Simulation summary

ordered In0.75Ga0.25Se0.5S0.5 (space group P3m1, No. 156), biaxially strained by -1.5% in the (0001) plane by PBE+D3(BJ) → E_strained − E_unstrained 3.782 meV/atom, avg. in-plane stress (+ = tension) -1.403 GPa
ilmenite-type LiTaO3 by PBE → V/N 12 A^3/atom; vs lab value: LiTaO3 (R3c): volume 10.56 Å³/atom (diffraction)
Hg2Cd (space group I4/mmm, No. 139), fixed Hf2Cd cell by PET-OMAD-S (machine-learned potential) (remark: without LO-TO splitting) → top zone-centre optical mode 109 1/cm
Cd3HgZn2Te6 (space group P3m1, No. 156) by Stillinger-Weber (force field) (remark: without LO-TO splitting) → top zone-centre optical mode 263 1/cm
CdSe, 2D form by PBEsol (remark: without LO-TO splitting) → top zone-centre optical mode 160 1/cm
Ti2SnO6 (space group C222, No. 21) by GW (G0W0 from PBEsol) → calculated E_g 5.6 eV
AgCuPdSn (space group Pm, No. 6), biaxially strained by -1.2% in the (100) plane by PBEsol → electronic density of states near the Fermi level (within about 0.2 eV) 0.345 states/eV per atom, E_strained − E_unstrained 2.542 meV/atom, avg. in-plane stress (+ = tension) -2.092 GPa
ordered GaP0.6As0.4 (space group R3m, No. 160) by MACE-MPA-0 (machine-learned potential) → E_form -0.4 eV atom⁻¹
BaSc2ZrS4 (space group C2/m, No. 12), (001) plane strained biaxially by +1.5%, remaining dimensions unchanged by PBEsol → electronic density of states near the Fermi level (within about 0.2 eV) 0.417 states/eV per atom
Si4GeC3 (space group Cm, No. 8), +0.75% strain applied along the [010] axis by PBE → V/N 13 A^3/atom
KNaO (space group F-43m, No. 216) by PBEsol → CBM effective mass 0.35 mₑ
B2 RhFe (space group Pm-3m, No. 221) by WC → magnetization M 2.1 Bohr magnetons per atom; vs lab value: saturation moment per atom 1.85 μB (CsCl-type, polycrystal, 52.0 at.% Rh; high-temperature ferromagnetic phase, extrapolated to 0 K, magnetization)